MnZn$_3$Te$_2$Se$_2$ in #35 by DFT (LDA) (remark: not the ground state; doubtful: it includes the strain energy of another functional's geometry) → ΔE$_f$ -0.4 eV atom⁻¹
UAsTe in #129 by MS0 → net spin moment 0.8 μ_B/atom [measured: UAsTe (I4/mmm): saturation moment per atom 0.43 μB (magnetization)]